DFT results

germanium (Ge) in I4/mmm / GFN1-xTB (tight binding) / average volume per atom: 26 Å3/atom [experiment: Ge (Fd-3m): volume 22.64 Å³/atom (298 K, diffraction)]
HfTe5 in Cmcm / PBE+D3(BJ) / longest center-to-vertex distance in the Te coordination polyhedron: 3.491 Å
In₂SbAsSe₃Te₃, atomically thin sheet / r²SCAN (remark: doubtful: it includes the strain energy of another functional's geometry) / E_f: -0.3 eV atom⁻¹
ordered Sn₀.₂₅Si₀.₇₅O₂ in Immm, +1.5% (010) biaxial strain / rigid-ion Morse (force field) / average volume per atom: 9 Å3/atom
Co₆MoNb in P6̄m2, -3.6% [112̄0] uniaxial strain / LDA (VWN) / DOS near EF (about ±0.2 eV): 1.046 states/eV per atom / maximum local spin moment: 0.000 μ_B
Pd₃Mg₃As₄ in P4̄3m / r²SCAN / DOS near EF (about ±0.2 eV): 0.521 states/eV per atom
beta-quartz silica / SCAN / effective mass of electrons: 0.52 m₀ [experiment: SiO2 (amorphous): electron mass 0.5 m_e (film, tunnelling effective mass, thermally grown thin oxide, Fowler-Nordheim tunnelling)]
zincblende gallium nitride / GGA-PBEsol / theoretical band gap: 1.5 eV [experiment: band gap 3.3 eV (zincblende, 0 K)]
HfTi3Si3Ge in Pm, +2% uniaxial strain along [001] / revPBE / DOS near EF (about ±0.2 eV): 0.328 states/eV per atom
MnLi₂F₅ in C2/c, +2% strain along [010], no Poisson relaxation / GGA-PBEsol (remark: not the ground state) / net magnetic moment μ: 0.5 μB per atom
ordered Al₀.₅Ga₀.₅P in P3m1 / GGA-PBE / VRH shear modulus G: 47.93 GPa / modulus of elasticity (Hill average): 119.8 GPa / C11: 149.9 GPa / C12: 51.34 GPa / C13: 35.54 GPa
Al₂CoFe in Fm3̄m / r²SCAN / E_f: -0.3 eV atom⁻¹
indium antimonide-IV in Cmcm / GGA-PBE (remark: doubtful: it includes the strain energy of another functional's geometry) / E_f: 0.0 eV atom⁻¹ [experiment: InSb (F-43m): formation enthalpy -30.5 kJ/mol, or -0.158 eV/atom (298.15 K)]
HfTi3Si4 in Pm / r²SCAN / E_f: -0.8 eV atom⁻¹
Ba2TiSnO6 in P4mm / GGA-PBEsol / lowest Γ-point phonon frequency excluding acoustic modes (imaginary reported as negative): 94.50 cm^-1 / average high-frequency dielectric constant: 5.133 / static refractive index n(0) averaged over directions: 2.265 / birefringence Δn (ne − no): -0.058
orthorhombic niobium oxyphosphate / PET-OMat-S+D3(BJ) (machine-learned potential) / average volume per atom: 15 Å3/atom [experiment: volume 14.25 Å³/atom (diffraction)]
ordered Hf₀.₆Zr₀.₄O₂ in I4/mmm, -1.5% (001) biaxial strain / MACE-MPA-0 (machine-learned potential) / average volume per atom: 11 Å3/atom
TaZr₃Hf₂N₆ in P3m1, -4.5% (0001) biaxial strain / AM05 / average volume per atom: 11 Å3/atom
LiKHI in P4mm / GGA-PBE / average volume per atom: 28 Å3/atom
tungsten trisulfide (WS₃) in P6/mmm / PW91 (remark: doubtful: it includes the strain energy of another functional's geometry) / E_f: -0.1 eV atom⁻¹
TaAlLa₂O₇ in Cmmm / r²SCAN / density ρ: 6.329 g/cm3 / ⟨dNN⟩: 2.115 Å / lattice parameter a: 7.588 Å / lattice parameter b: 10.93 Å / cell length c: 3.782 Å / average distance from the Al site to its 8 nearest neighbors: 2.467 Å
ordered WS₀.₇₅Se₁.₂₅ in Cm, +1.5% [010] uniaxial strain / PBE+D3(BJ) / strain energy per atom: 2.554 meV per atom / stress along the uniaxial loading direction (positive for tension): 2.971 GPa
silver thiophosphate (Ag₃PS₄) in Pmn2₁, +2.4% (001) biaxial strain / r²SCAN / effective mass of electrons: 0.25 m₀
HfTi₂BaO₆ in R32, lattice parameters set to BaSc₂HfO₆ values / GGA-PBEsol / net magnetic moment μ: 0.2 μB per atom
titanium orthosilicate (TiSiO₄) in C2 / GGA-PBE / average distance from the Ti site to its 4 nearest neighbors: 1.812 Å
ordered Ga₀.₂₅Al₀.₇₅N in Cm / LDA / hole effective mass (harmonic mean over directions): 0.702 m₀
orthorhombic ruthenium ditelluride, +3.6% strain along [100], no Poisson relaxation / GGA-PBE / lowest Γ-point phonon frequency excluding acoustic modes (imaginary reported as negative): 96.41 cm^-1
Zr₃Nb₂O₁₀ in R3̄m, under an applied pressure of 2 GPa / GGA-PBEsol (remark: doubtful) / DOS near EF (about ±0.4 eV): 0.496 states/eV per atom
CuAl₂ in P3̄m1, +2% (0001) biaxial strain / GGA-PBEsol (remark: doubtful) / average vF: 9.979 10⁵ m/s / strain energy per atom: 6.763 meV per atom
AuCu2I3 in P3m1 / PBE+D4 / theoretical min. direct gap: 0.450 eV
Hf₂CN in P4/mmm / GGA-PBE / average volume per atom: 12 Å3/atom
ordered SrHf₀.₅Zr₀.₅O₃ in Amm2 / MACE-MPA-0 (machine-learned potential) / lowest Γ-point phonon frequency excluding acoustic modes (imaginary reported as negative): 18.76 cm^-1